First-principles data

Formula  Space group  System  Method  Remark  Result  measured
Ca2Hf7O16  R-3, no. 148  -  DFT-r2SCAN  -  fully quasi-harmonic mean linear thermal expansivity at T = 300 K computed with r2SCAN 7.6 ppm/K; fraction of the positive contribution to thermal expansion canceled by modes with negative Grüneisen parameters at 300 K (r2SCAN) 0.00 %  -
AuS  C2/m, no. 12  -  optB86b-vdW  -  mass per unit volume 8.94 g/cm3; energy above the convex hull of competing phases -61 meV per atom; Fermi-level density of states 0.04 per eV per atom  -
spinel CoCr2O4  Fd-3m  -  r2SCAN+U  -  ΔEf -2.13 eV per atom  formation enthalpy -1430 kJ/mol (298 K, thermochemical tables)
Sc5Si3  P63/mcm, no. 193  -  DFT-r2SCAN  -  ratio of the second-largest to the largest principal plasma energy 1; solar-weighted absorptance of a planar surface 49 %; luminous transmittance in daylight (10 nm film) 24 %; localized surface plasmon resonance quality factor −ε1/ε2 at 633 nm 0.00; reflectivity at 633 nm 51 %; reflectance difference between polarizations at 633 nm 1 points  -
Mn7ZnN2  P4/mmm, no. 123  -  DFT-r2SCAN  -  computed VBM–CBM gap 0.00 eV  -
Ca4GeO6  R-3c  -  Boltzmann equation in the hybrid HSE06  -  proportion of lattice thermal conductivity due to interband phonon tunnelling at 300 K (Boltzmann transport, HSE06) 14.11 %; lattice thermal conductivity anisotropy ratio κ_max/κ_min at 300 K (BTE, HSE06) 1.50; κL along the lowest-κL direction (HSE06, 300 K) 4.16 W/(m·K); average fractional linewidth Γ/ω at T = 300 K from the HSE06 phonon BTE 2.16 %; average lattice thermal conductivity at 300 K from the Boltzmann transport equation (HSE06) 4.86 W/(m·K)  -
Mg2InPN4  Pmn21, no. 31  -  DFT-r2SCAN  -  ΔEf -0.86 eV per atom  -
Sc4MgAg3  Pmmm  -  DFT-r2SCAN  -  phonon-limited resistivity at 300 K along the most conductive direction (r2SCAN, with any spin-orbit correction) 31.33 μΩ cm  -
GaAlTe3  Cc, no. 9  -  DFT-r2SCAN  -  ΔEf -0.47 eV per atom  -
K2Mo3O10  C2/c, no. 15  -  r2SCANh, of the electrons alone, at long wavelengths  -  n_max − n_min 0.080; refractive index n 1.744  -
Cd5Se4S  I-4, no. 82  -  r2SCAN+rVV10  -  shear modulus μ 15 GPa; elastic modulus 41 GPa  -
CaMo5O8  P21/c, no. 14  -  DFT-HSE06  -  ΔEf -1.96 eV per atom  -
La3SbN2  P21/m, no. 11  temperature: 300  DFT-r2SCAN  -  κL along c at 300 K (r2SCAN-BTE) 1.35 W/(m·K)  -
Cs2HgSiTe4  I-42m, no. 121  -  r2SCANh  -  computed VBM–CBM gap 1.83 eV  -
HgZn3Te4  I-42m, no. 121  temperature: 600, bands: hse06, carriers: electrons, doping: 19  perturbation theory (r2SCAN)  -  electronic contribution to the dielectric constant as entered in AMSET 8.9  -
Co3Te8  R-3, no. 148  -  DFT-r2SCAN  the magnetic order is undecided  highest magnetic moment on any atom 0.57 μ_B; volume magnetization μ0M 0.04 T; abs((N_↑ − N_↓)/(N_↑ + N_↓)) at EF 88 %; lowest energy among non-FM spin configurations, referenced to FM 3 meV per magnetic atom  -